Experiment gives AlGa2N3 (alloy, P63mc) a band gap of 4.09 eV (film, photoluminescence peak). Calculations on the neutral hydrogen interstitial in AlGa2N3 (P-4m2) (48-atom cell) with r²SCAN+D3(BJ) yield a theoretical widest gap near the Fermi level of 2.809 eV and a theoretical gap between filled and empty levels of 0.000 eV.

Calculations on a nitrogen-on-oxygen substitution (site 1 of 3) in NbHfAlO6 (P42nm) (4.17% N) with GGA-PBEsol (remark: doubtful) yield a theoretical widest gap near the Fermi level of 1.436 eV.

With HSE06, we obtain for NaICl2 (R-3m) a theoretical widest gap near the Fermi level of 2.634 eV and a theoretical gap between filled and empty levels of 2.634 eV.

As measured, undoped SnBaO3 (perovskite, Pm-3m) has a band gap of 3.1 eV. Calculations on a titanium-on-barium substitution in perovskite SnBaO3 (1 in 7) with HSE06 (remark: doubtful: the moment doesn't fit the electron count, so bands are partly filled on this k-mesh) yield a theoretical widest gap near the Fermi level of 2.240 eV, a theoretical gap between filled and empty levels of 0.000 eV, a net spin moment of the cell of 1.749 μB and a largest spin moment on one atom of 1.344 μB.

Calculations on Ge2Sb4SeTe7 (Pm) with HSE06 yield a theoretical widest gap near the Fermi level of 0.379 eV and a theoretical gap between filled and empty levels of 0.379 eV.

With HSE06, we obtain for neutral antisite zinc on the tellurium sublattice (site 5 of 5) in Zn4Mg2SeTe5 (P3m1) (36-atom cell) a theoretical widest gap near the Fermi level of 0.804 eV, a theoretical gap between filled and empty levels of 0.000 eV and a largest spin moment on one atom of 0.206 μB.

Calculations on a phosphorus-on-tellurium substitution (next to 2 Ac, 3 Na and 1 Sb) in AcNa2SbTe4 (P2/m) (1 in 16) with HSE06 (remark: doubtful: the cells may differ in a second way, such as a distortion that only some of them made, so their differences needn't come from the stated change) yield a theoretical widest gap near the Fermi level of 1.480 eV.

Calculations on PdTb2BaO5 (P4/mbm) with HSE06 (remark: doubtful) yield a theoretical widest gap near the Fermi level of 3.911 eV.

Calculations on a tellurium-on-selenium substitution (next to 3 Pt) in PtHfS2Se2 (P3m1) (1 in 8) with r²SCAN+rVV10 yield a theoretical widest gap near the Fermi level of 0.545 eV and a theoretical gap between filled and empty levels of 0.545 eV.

With r²SCAN, we obtain for a lead-on-indium substitution in InCd3ScO6 (R3m) (1 in 4) (remark: doubtful: the moment doesn't fit the electron count, so bands are partly filled on this k-mesh) a theoretical widest gap near the Fermi level of 0.203 eV and a theoretical gap between filled and empty levels of 0.000 eV.

Calculations on GaNi2Zr2Sb (Fdd2) with HSE06 yield a theoretical widest gap near the Fermi level of 0.727 eV and a theoretical gap between filled and empty levels of 0.727 eV.

With HSEsol, we obtain for Ge7S2SeTe4 (Cm) a theoretical widest gap near the Fermi level of 0.340 eV and a theoretical gap between filled and empty levels of 0.340 eV.

With r²SCAN+D4, we obtain for a zinc-on-mercury substitution in Hg2CdS3 (C2) (1 in 8) a theoretical widest gap near the Fermi level of 1.589 eV and a theoretical gap between filled and empty levels of 1.589 eV.

With r²SCAN+rVV10, we obtain for the neutral oxygen vacancy (site 1 of 4) in ordered Mg0.125Zn0.875O (C2/m) (48-atom cell) a theoretical widest gap near the Fermi level of 1.448 eV and a theoretical gap between filled and empty levels of 1.448 eV.

With rev-vdW-DF2+U, we obtain for MgCu2SnSe4 (I-42m) a theoretical widest gap near the Fermi level of 0.301 eV and a theoretical gap between filled and empty levels of 0.287 eV.

Calculations on Al5Ga5CdO16 (Cm) with HSE06 yield a theoretical widest gap near the Fermi level of 4.321 eV and a theoretical gap between filled and empty levels of 4.321 eV.

With GW (G0W0 from r²SCAN), we obtain for TaNbO5 (C2) a theoretical widest gap near the Fermi level of 4.331 eV and a theoretical gap between filled and empty levels of 4.331 eV.

With r²SCANh, we obtain for CdCu2SiS2Te2 (C2) a theoretical widest gap near the Fermi level of 1.579 eV and a theoretical gap between filled and empty levels of 1.579 eV.

Calculations on a zinc-on-gold substitution in AuLaO3 (P21/m) (1 in 6) with CAM-B3LYP (remark: doubtful) yield a theoretical widest gap near the Fermi level of 3.884 eV.

Calculations on Hf2Sr3O7 (Ccce) with LDA yield a theoretical widest gap near the Fermi level of 4.013 eV and a theoretical gap between filled and empty levels of 4.013 eV.

Calculations on Hg2Cd4SSe5 (R3) with HSE06 yield a theoretical widest gap near the Fermi level of 0.979 eV and a theoretical gap between filled and empty levels of 0.979 eV.

Calculations on the neutral oxygen vacancy (4-fold site) in IrLi2Na2O4 (C2/m) (27-atom cell) with GGA-PBEsol yield a theoretical widest gap near the Fermi level of 0.793 eV and a theoretical gap between filled and empty levels of 0.000 eV.

Calculations on a chlorine-on-oxygen substitution (3-fold site) in a sheet of MnTeMoO6 (1 in 24) with HSE06 (remark: not the ground state; doubtful) yield a theoretical widest gap near the Fermi level of 1.628 eV.

Calculations on Al7In4GeP12 (P1) (far pair) with r²SCANh yield a theoretical widest gap near the Fermi level of 1.241 eV and a theoretical gap between filled and empty levels of 0.748 eV.